Task: estimate the r²SCAN result for magnesium thioaluminate [I4̄2m].
Answer: bulk modulus 48 GPa

Q: What does PBEsol give for Ca₃P₃STe₂Y₃ [Cm]?
A: The bulk modulus is 62 GPa.

Q: What does SevenNet-l3i5 (machine-learned potential) give for AlBaO₈P₂ [P3̄m1]?
A: The bulk modulus is 74 GPa.

Task: estimate the PET-OMAD-S (machine-learned potential) result for AlGa₂Zr₆ [P6̄2m].
Answer: bulk modulus 98 GPa

Q: What does PET-OMat-S (machine-learned potential) give for ordered Mg₂.₅Zn₀.₅Ag₂ [P4/mmm]?
A: The bulk modulus is 60 GPa.

Q: What does PBEsol give for rock salt lanthanum nitride?
A: The bulk modulus is 130 GPa.
As measured, it has a bulk modulus of 135.5 GPa (powder, high-pressure XRD).

Task: estimate the LDA result for Al₂As₃Ga₃P₂ [C2].
Answer: bulk modulus 80 GPa

Task: estimate the PBEsol result for Ni8CuAu [C2/m] (remark: doubtful: it relaxed to a cell whose proportions differ from the given one's by over 8%).
Answer: bulk modulus 214 GPa

Q: What does MACE-MPA-0 (machine-learned potential) give for Gd2S3-type Y2O3 [Pnma]?
A: The bulk modulus is 133 GPa.
As measured, Y2O3 (C-type cubic bixbyite, Ia-3) has a bulk modulus of 147 GPa (powder, high-pressure XRD).

Q: What does PBEsol give for Co₂Mo₃NiSi₃ [P3m1]?
A: The bulk modulus is 206 GPa.

Task: estimate the PET-OMat-S (machine-learned potential) result for IrRu₂Ti₄ [P1̄].
Answer: bulk modulus 192 GPa

Task: estimate the PET-OMAD-S (machine-learned potential) result for Nb₂PtZr [Ama2].
Answer: bulk modulus 173 GPa

Q: What does SevenNet-0 (machine-learned potential) give for Al₃O₂SY₉ [P3̄m1]?
A: The bulk modulus is 73 GPa.

Q: What does PET-OMat-S (machine-learned potential) give for Nb3MoIr6Co6 [Imm2]?
A: The bulk modulus is 255 GPa.

Task: estimate the MACE-MPA-0 (machine-learned potential) result for Cu₂Hf₅Pt₂Zr₃ [Cm].
Answer: bulk modulus 139 GPa

Q: What does SevenNet-0 (machine-learned potential) give for Co₄Cr [I4/m]?
A: The bulk modulus is 140 GPa.